DFT results

formula & symmetry & case & lab value & theory & result \\
\hline
monoclinic Co1 Pt1 Si2 & P2_1, monoclinic & -2% biaxial strain in the (001) plane & - & GGA-PBE & lattice constant a 4.495 Å; lattice constant b 4.583 Å; lattice constant c 4.969 Å; density 10.07 g/cm³; mean distance to the nearest neighbour 2.361 Å; shortest distance from Pt to its first shell of neighbours 2.432 Å \\
orthorhombic Hf1 Si4 Ti1 & Amm2, orthorhombic & -0.75% uniaxial strain along [100] & - & GGA-PBE & lattice constant a 3.589 Å; lattice constant b 3.621 Å; lattice constant c 14.16 Å; density 6.112 g/cm³; mean distance to the nearest neighbour 2.531 Å; shortest distance from Si to its first shell of neighbours 2.401 Å \\
tetragonal Mn1 Ni5 Pt6 & P4/mmm, tetragonal & - & - & GGA-PBE & lattice constant a 2.738 Å; lattice constant c 21.83 Å; density 15.41 g/cm³; mean distance to the nearest neighbour 2.650 Å \\
orthorhombic C1 N4 Ti4 V1 & Immm, orthorhombic & - & - & r2SCAN meta-GGA & lattice constant a 2.990 Å; lattice constant b 4.215 Å; lattice constant c 14.99 Å; density 5.456 g/cm³; mean distance to the nearest neighbour 2.104 Å; shortest distance from N to its first shell of neighbours 2.108 Å \\
trigonal Te & P3221 & +0.8% uniaxial strain along [1-100] & unstrained Te (A8, P3121): a = 4.45 Å (293 K); unstrained Te (metallic, P3121): density 6.25 g/cm³ (293 K) & GGA-PBEsol & lattice constant a 4.337 Å; lattice constant c 5.948 Å; density 6.592 g/cm³; mean distance to the nearest neighbour 2.909 Å; shortest distance from Te to its first shell of neighbours 2.908 Å; longest distance from Te to its first shell of neighbours 2.911 Å \\
CuAu-I GaAlAs2 & - & +2% biaxial strain in the (001) plane & - & GGA-PBE & lattice constant a 4.144 Å; lattice constant c 5.627 Å; density 4.237 g/cm³; mean distance to the nearest neighbour 2.501 Å; shortest distance from Ga to its first shell of neighbours 2.511 Å; longest distance from Ga to its first shell of neighbours 2.511 Å \\
MoSSe & Cm & +1.5% biaxial strain in the (100) plane & - & PBE+D3(BJ) & lattice constant a 25.37 Å; lattice constant b 3.260 Å; lattice constant c 5.642 Å; density 6.041 g/cm³; mean distance to the nearest neighbour 2.451 Å; shortest distance from S to its first shell of neighbours 2.402 Å \\
Mg3Zn2O5 & R-3m & -3% uniaxial strain along [0001] & - & GGA-PBEsol & lattice constant a 3.022 Å; lattice constant c 35.44 Å; density 5.043 g/cm³; mean distance to the nearest neighbour 2.099 Å; shortest distance from Mg to its first shell of neighbours 2.090 Å; longest distance from Mg to its first shell of neighbours 2.107 Å \\
CaF2-type AuIn2 & - & - & a = 6.5 Å (C1 (fluorite or antifluorite type)), density 10.3 g/cm³ & GGA-PBE & lattice constant a 6.693 Å; density 9.451 g/cm³; mean distance to the nearest neighbour 2.898 Å \\
rhombohedral In4 S1 Se3 & R3m, rhombohedral & - & - & PBE+D3(BJ) & lattice constant a 4.023 Å; lattice constant c 48.86 Å; density 5.297 g/cm³; mean distance to the nearest neighbour 2.634 Å; shortest distance from In to its first shell of neighbours 2.569 Å; longest distance from In to its first shell of neighbours 2.800 Å \\
hexagonal B2 C2 Ge3 Zn3 & P-6m2, hexagonal & - & - & GGA-PBEsol & lattice constant a 3.473 Å; lattice constant c 12.23 Å; density 5.976 g/cm³; mean distance to the nearest neighbour 2.077 Å \\
monoclinic F5 Fe3 O1 & C2/m, monoclinic & - & - & PBE+U & lattice constant a 9.285 Å; lattice constant b 6.848 Å; lattice constant c 7.400 Å; β of the conventional cell 110.3 ° \\
monoclinic F6 K1 Rb1 V1 & P2_1, monoclinic & - & - & PBE+U & lattice constant a 5.949 Å; lattice constant b 9.801 Å; lattice constant c 6.049 Å; β of the conventional cell 119.4 ° \\
Ruddlesden–Popper Sr3Ti2O7 & I4/mmm & -1% biaxial strain in the (001) plane & unstrained Sr3Ti2O7 (I4/mmm): a = 3.899, c = 20.31 Å (X-ray and neutron powder diffraction) & GGA-PBE & lattice constant a 3.895 Å; lattice constant c 20.62 Å; density 4.996 g/cm³; mean distance to the nearest neighbour 2.119 Å; shortest distance from O to its first shell of neighbours 1.948 Å; longest distance from O to its first shell of neighbours 2.014 Å \\
SiGe & Cm & - & - & r2SCAN meta-GGA & lattice constant a 13.01 Å; lattice constant b 3.923 Å; lattice constant c 5.549 Å; density 3.917 g/cm³; mean distance to the nearest neighbour 2.379 Å; β of the conventional cell 115.2 ° \\
MnNiSi & Pnma & - & a = 5.901, b = 3.606, c = 6.902 Å (on the paper's own axes) & GGA-PBE & lattice constant a 5.831 Å; lattice constant b 3.554 Å; lattice constant c 6.891 Å \\
tetragonal Ge1 Pt2 Si1 Ti2 & P-4m2, tetragonal & - & - & GGA-PBEsol & lattice constant a 4.155 Å; lattice constant c 5.883 Å; density 9.589 g/cm³; mean distance to the nearest neighbour 2.538 Å; shortest distance from Pt to its first shell of neighbours 2.522 Å; longest distance from Pt to its first shell of neighbours 2.570 Å \\
trigonal B1 Li1 Se2 & P3m1, trigonal & +1.5% biaxial strain in the (0001) plane & - & DFT-LDA & lattice constant a 3.558 Å; lattice constant c 6.423 Å; density 4.143 g/cm³; mean distance to the nearest neighbour 2.089 Å; shortest distance from Se to its first shell of neighbours 1.895 Å; longest distance from Se to its first shell of neighbours 2.238 Å \\
orthorhombic Nb1 O4 Ta1 & Cmmm, orthorhombic & - & - & GGA-PBE & lattice constant a 7.036 Å; lattice constant b 7.042 Å; lattice constant c 2.906 Å; density 7.792 g/cm³; mean distance to the nearest neighbour 2.029 Å \\
ilmenite-type LiNbO3 & R-3 & - & a = 5.212, c = 14.356 Å (powder, Powder X-ray Rietveld refinement); LiNbO3 (trigonal, R3c): density 4.64 g/cm³ (X-ray density) & GGA-PBEsol & lattice constant a 5.193 Å; lattice constant c 14.16 Å; density 4.456 g/cm³; mean distance to the nearest neighbour 1.936 Å; shortest distance from Nb to its first shell of neighbours 1.887 Å; longest distance from Nb to its first shell of neighbours 2.118 Å \\
orthorhombic Fe1 Ni1 Pt2 & Cmmm, orthorhombic & - & Fe1 Ni1 Pt2 (ferronickelplatinum, P4/mmm): density 15.39 g/cm³ (calculated from X-ray cell) & GGA-PBEsol & lattice constant a 5.403 Å; lattice constant b 7.177 Å; lattice constant c 2.696 Å; density 16.03 g/cm³; mean distance to the nearest neighbour 2.619 Å \\
GeSi3 & Cm & -2% uniaxial strain along [001] & - & GGA-PBE & lattice constant a 10.92 Å; lattice constant b 3.927 Å; lattice constant c 12.65 Å; density 2.881 g/cm³; mean distance to the nearest neighbour 2.369 Å; shortest distance from Ge to its first shell of neighbours 2.390 Å \\
rhombohedral In2 P1 Sb1 & R3m, rhombohedral & -0.75% uniaxial strain along [0001] & - & r2SCAN meta-GGA & lattice constant a 4.409 Å; lattice constant c 21.54 Å; density 5.252 g/cm³; mean distance to the nearest neighbour 2.628 Å; shortest distance from P to its first shell of neighbours 2.550 Å; longest distance from P to its first shell of neighbours 2.650 Å \\
orthorhombic Al1 Ga3 La2 Ni2 & Amm2, orthorhombic & +3% biaxial strain in the (010) plane & - & GGA-PBEsol & lattice constant a 4.304 Å; lattice constant b 4.155 Å; lattice constant c 18.06 Å; density 6.492 g/cm³; mean distance to the nearest neighbour 2.653 Å; shortest distance from La to its first shell of neighbours 3.221 Å \\
monoclinic Ge3 Ni4 Si1 & Pm, monoclinic & - & - & GGA-PBEsol & lattice constant a 5.249 Å; lattice constant b 3.439 Å; lattice constant c 5.678 Å; density 7.789 g/cm³; mean distance to the nearest neighbour 2.310 Å; β of the conventional cell 90.03 ° \\
Pb2SnTiO6 & P4/mmm & - & - & GGA-PBE & lattice constant a 5.707 Å; lattice constant c 4.058 Å; density 8.506 g/cm³; mean distance to the nearest neighbour 2.164 Å \\
orthorhombic Hf1 Pt1 Si1 & Pnma, orthorhombic & +3% uniaxial strain along [001] & Hf1 Pt1 Si1 (Pnma): a = 6.55, b = 3.881, c = 7.505 Å (quoted from experiment, on the paper's own axes) & GGA-PBEsol & lattice constant a 6.489 Å; lattice constant b 3.835 Å; lattice constant c 7.737 Å; density 13.86 g/cm³; mean distance to the nearest neighbour 2.568 Å; shortest distance from Si to its first shell of neighbours 2.493 Å \\
ZrO2 & Pca21 & at 8 GPa & ZrO2 (Pca21): a = 5.26, b = 5.068, c = 5.077 Å (diffraction, on the paper's own axes); ZrO2 (monoclinic, P21/c) at ambient pressure: density 5.73 g/cm³ & GGA-PBE & lattice constant a 5.251 Å; lattice constant b 5.040 Å; lattice constant c 5.057 Å; density 6.116 g/cm³; mean distance to the nearest neighbour 2.062 Å; mean distance from the Zr site to its 7 nearest neighbours 2.152 Å \\
tetragonal O3 W1 & P-42_1m, tetragonal & +1.5% biaxial strain in the (001) plane & unstrained O3 W1 (P21/c): density 7.16 g/cm³ (specific gravity) & GGA-PBE & lattice constant a 7.749 Å; lattice constant c 3.839 Å; density 6.680 g/cm³; mean distance to the nearest neighbour 1.800 Å; shortest distance from W to its first shell of neighbours 1.796 Å; longest distance from W to its first shell of neighbours 2.103 Å \\
trigonal Hg2 S1 Se1 Te2 Zn2 & P3m1, trigonal & -1.5% uniaxial strain along [0001] & - & GGA-PBEsol & lattice constant a 4.286 Å; lattice constant c 13.74 Å; density 6.822 g/cm³; mean distance to the nearest neighbour 2.494 Å; shortest distance from Se to its first shell of neighbours 2.426 Å; longest distance from Se to its first shell of neighbours 2.652 Å \\
LaLuO3 & P3m1 & at 4 GPa & - & GGA-PBE & lattice constant a 3.740 Å; lattice constant c 5.884 Å; density 8.431 g/cm³; mean distance to the nearest neighbour 2.265 Å; shortest distance from La to its first shell of neighbours 2.327 Å; longest distance from La to its first shell of neighbours 2.633 Å \\
Nb & Im-3m & at 3 GPa & Nb (bc cubic, Im-3m) at ambient pressure: density 8.57 g/cm³ (293 K); Nb (cubic, Im-3m) at ambient pressure: a = 3.3 Å & GGA-PBEsol & lattice constant a 3.254 Å; density 8.959 g/cm³; mean distance to the nearest neighbour 2.818 Å; shortest distance from Nb to its first shell of neighbours 2.818 Å; longest distance from Nb to its first shell of neighbours 2.818 Å; change in volume -1.544 % \\